SnZnGe2N4 (space group No. 8) / LDA / volume per atom: 13 A^3/atom
ScTiN2 (space group No. 123) / PBE / volume per atom: 10 A^3/atom
NbC (space group No. 194) / PBE / volume per atom: 11 A^3/atom; vs expt.: NbC (Fm-3m): volume 11.16 Å³/atom (diffraction)
CaCu5-type LaNi5, (0001) in-plane biaxial strain of +0.5% / PBEsol / volume per atom: 14 A^3/atom; vs expt.: unstrained LaNi5 (P6/mmm): volume 14.46 Å³/atom (diffraction)